{"compound": "zirconium monosulfide (ZrS)", "space_group": "P4/nmm, #129", "system": "+3% isotropic strain within the (110) plane", "method": "r2SCAN meta-GGA", "lattice constant a [Å]": 3.636, "lattice constant c [Å]": 5.727, "density [g/cm³]": 5.411, "mean distance to the nearest neighbour [Å]": 2.605, "shortest distance from S to its first shell of neighbours [Å]": 2.605, "longest distance from S to its first shell of neighbours [Å]": 3.017, "observed": "unstrained ZrS (P4/nmm): a = 3.55, c = 6.31 Å (diffraction)"}
{"compound": "Cr2NiIr5", "space_group": "I4/mmm, #139", "method": "r2SCAN meta-GGA", "density [g/cm³]": 17.35, "mean distance to the nearest neighbour [Å]": 2.662, "lattice constant a [Å]": 5.365, "lattice constant c [Å]": 7.472, "mean distance from the Ir site to its 12 nearest neighbours [Å]": 2.669}